DFT results

Calculations on MoWHfTa (space group F-43m) with r2SCAN yield a mass per unit volume of 15.26 g/cm3, an average distance from each atom to its closest neighbor of 2.827 Å, a lattice parameter a of 6.528 Å and an average distance from the Hf site to its 8 nearest neighbors of 2.827 Å.
Calculations on Ni5Mo (space group Cmmm) (at p = 8 GPa) with r2SCAN yield a lattice parameter a of 3.530 Å, a lattice constant b of 10.43 Å, a lattice constant c of 3.540 Å, a mass per unit volume of 9.925 g/cm3, an average distance from each atom to its closest neighbor of 2.459 Å and a shortest center-to-vertex distance in the Mo coordination polyhedron of 2.462 Å.
With PBEsol, we obtain for ZnHgCd2Te3S (space group Pmm2) a bulk elastic modulus of 46 GPa.
With PBEsol, we obtain for SnCuInS3 (space group P21/m) a v_t (polycrystal) of 1.480 km/s and a θ_D from the mean sound velocity of 183.7 K.
Calculations on Pb2Sc3 (space group R-3m) with HSE06 (remark: without LO-TO splitting) yield a top zone-centre optical mode of 272 cm⁻¹.
With r2SCAN, we obtain for FePtCu2 (space group P4mm) (remark: without LO-TO splitting) a top zone-centre optical mode of 254 cm⁻¹.
Calculations on trigonal BaSi2 (space group P-3m1) (uniaxial strain ∥ [11-20]: -1.6%) with r2SCAN yield an electron-phonon resistivity at 300 K of 32 uOhm cm.
Calculations on La2Cu2GeZn (space group P-6m2) with PBEsol (remark: without LO-TO splitting) yield a top zone-centre optical mode of 210 cm⁻¹.
With PBEsol, we obtain for AlTiC2 (space group P4/mmm) a cell volume per atom of 10 A^3/atom.
Calculations on RhRuTi2 (space group Fm-3m) with PET-OMAD-S (machine-learned potential) yield an E_form of -0.7 eV per atom.
Calculations on MgCd2S3 (space group P-3m1) (-1.5% biaxial strain in the (0001) plane) with WC yield a theoretical smallest direct gap of 1.315 eV.
Calculations on CdI2-type SiS2 (uniaxial strain ∥ [11-20]: +1%) with r2SCAN+D3(BJ) yield a strain energy per atom of 1.097 meV atom⁻¹ and a σ (uniaxial, tension positive) of 1.989 GPa.
Calculations on Ga4TeS3 (space group P3m1) (-0.75% biaxial strain in the (0001) plane) with PET-MAD-S 1.6+D3(BJ) (machine-learned potential) yield a lowest zone-centre optic mode frequency (negative when imaginary) of 22.14 cm⁻¹.
Calculations on WZ InP (uniaxial strain ∥ [1-100]: +1.5%) with Vashishta (force field) yield a strain energy per atom of 1.448 meV atom⁻¹ and a σ (uniaxial, tension positive) of 1.184 GPa.
Calculations on Al4Sb3As (space group Pm-3m) with PBEsol (remark: doubtful) yield a mean density of states in a window of roughly ±0.4 eV centred on E_F of 0.472 states/eV per atom.
With PBEsol+SOC, we obtain for ScOF (space group F-43m) a theoretical smallest direct gap of 4.885 eV.
Calculations on Al2InScN4 (space group P-4m2) (at p = 15 GPa) with PET-OMat-S+D3(BJ) (machine-learned potential) yield a cell volume per atom of 12 A^3/atom.
With PBEsol, we obtain for Ag2Au2CaBa (space group C2/m) a cell volume per atom of 25 A^3/atom.
Calculations on AuKSe2 (space group P4/mbm) ((100) in-plane biaxial strain of -3%) with HISS yield a cell volume per atom of 27 A^3/atom. Measurements on unstrained AuKSe2 (P4/mbm) find a volume of 27.16 Å³/atom (diffraction).
Calculations on Cd3Zn5S6Se2 (space group P3m1) with r2SCAN (remark: without LO-TO splitting) yield a top zone-centre optical mode of 338 cm⁻¹.
With vdW-DF3-opt1, we obtain for VTaSi2P2 (space group P4mm) an E_form of -0.6 eV per atom.
Calculations on Co2NiGe3 (space group C2/m) with BEEF-vdW yield a cell volume per atom of 13 A^3/atom.
Calculations on SnInAlSrO6 (space group R3) with optB88-vdW yield a theoretical VBM–CBM gap of 2.9 eV.
With r2SCAN+D3(BJ)-ATM, we obtain for PtK2S2 (space group Cmc21) a cell volume per atom of 24 A^3/atom. When PtK2S2 (Immm) is measured, the volume is 23.82 Å³/atom (diffraction).